DFT results

crystal  symmetry  case  functional  remark  highest zone-center phonon [cm-1]  experiment
VRh  Cmmm, no. 65  -0.8% uniaxial strain along [001]  GGA-PBEsol  without LO-TO splitting  310  -
SbN9  R-3, no. 148  at 2 GPa  rVV10  without LO-TO splitting  2116  -
PtSSe  C2/m, no. 12  -  r²SCAN+D3(BJ)  without LO-TO splitting  338  -
Mo2IrRh  P4/mmm  +2.4% biaxial strain in the (001) plane, other dimensions held  MACE-MPA-0 (machine-learned potential)  without LO-TO splitting  127  -
SrAuCuGe2  I-4m2, no. 119  +2.25% biaxial strain in the (001) plane, other dimensions held  HSE06  without LO-TO splitting  206  -
HfSnSe  P4/nmm, no. 129  -  PET-OMAD-S (machine-learned potential)  without LO-TO splitting  230  -
ScTaP  P4/nmm  -  GGA-PBEsol  without LO-TO splitting  331  -
WRh4  I4/m  -  r²SCAN  without LO-TO splitting  224  -
CuAlO2  Pna2_1, no. 33  -  MACE-MPA-0 (machine-learned potential)  without LO-TO splitting  779  CuAlO2 (delafossite, R-3m): highest zone-centre phonon = 767 cm⁻¹ (powder, Raman spectroscopy)
Pd7Zn  Fm-3m  -  GGA-PBEsol  without LO-TO splitting  248  -
Mo3S3Se2Te  P3m1, no. 156  -  rVV10  without LO-TO splitting  422  -
chalcopyrite-type ZnGeP2  -  -  vdW-DF2  without LO-TO splitting  340  highest zone-centre phonon = 399 cm⁻¹ (optical phonon spectroscopy)
PtAg3  Pm-3m  at 8 GPa  SevenNet-l3i5 (machine-learned potential)  without LO-TO splitting  186  -
Fe2Ni  Fd-3m, no. 227  -  EAM (force field)  without LO-TO splitting  498  -
PbSe2  P4_2/mnm, no. 136  -  GGA-PBEsol  without LO-TO splitting  158  -
Cu2MgGeSe4  I-42m, no. 121  -  PET-MAD-S 1.6 (machine-learned potential)  without LO-TO splitting  285  -
Sr2AuO2Br  R-3m, no. 166  on the lattice of Sr2AgO2Br  r²SCAN  without LO-TO splitting  590  -
tetragonal BaWO4  -  -3% biaxial strain in the (001) plane  GGA-PBEsol  without LO-TO splitting  932  unstrained BaWO4 (scheelite, I41/a): highest zone-centre phonon = 926 cm⁻¹ (single crystal, 300 K, Raman scattering)
wurtzite GaN  P6_3mc, no. 186  +2.25% shear strain between [1-100] and [11-20]  PBEsol+D4  without LO-TO splitting  693  unstrained GaN (P63mc): highest zone-centre phonon = 692 cm⁻¹ (300 K, inelastic x-ray scattering)
Ag2GaBS4  I-4, no. 82  -  GGA-PBEsol  without LO-TO splitting  613  -
ordered Cs1.25K0.75S0.5Se0.5  Cm, no. 8  +2.4% uniaxial strain along [100], other dimensions held  r²SCAN  without LO-TO splitting  170  -
3R-MoSe2  R3m  -  LDA  without LO-TO splitting  353  MoSe2 (monolayer, P63/mmc): highest zone-centre phonon = 355.1 cm⁻¹ (monolayer, 4 K, near-resonant Raman)
Ir2B3  P6_3/mmc, no. 194  -  HSE06  without LO-TO splitting  688  -
InTe  Fm-3m  +2.4% biaxial strain in the (111) plane  HSE06  doubtful: the k-mesh, or the interpolation on it, may be too coarse; without LO-TO splitting  80  -
MgZn2S3  Cmc2_1, no. 36  -  r²SCAN  without LO-TO splitting  353  -
Nb6Cr  C2/m  +0.5% uniaxial strain along [100]  SevenNet-l3i5 (machine-learned potential)  without LO-TO splitting  230  -
HfZrTiS6  Cm  -  r²SCAN+D3(BJ)  without LO-TO splitting  355  -
VMoP2  P-3m1, no. 164  -  MACE-MPA-0 (machine-learned potential)  without LO-TO splitting  429  -
CaIrRuSn2  I-4m2, no. 119  -  PET-OMAD-S (machine-learned potential)  without LO-TO splitting  243  -
TaSb4  C2/c, no. 15  -  GGA-PBEsol  without LO-TO splitting  203  -
Co4PtAl5  P4/mmm, no. 123  -  MACE-MPA-0 (machine-learned potential)  without LO-TO splitting  362  -
CsAg2Br3  Immm, no. 71  -  GGA-PBEsol  without LO-TO splitting  156  -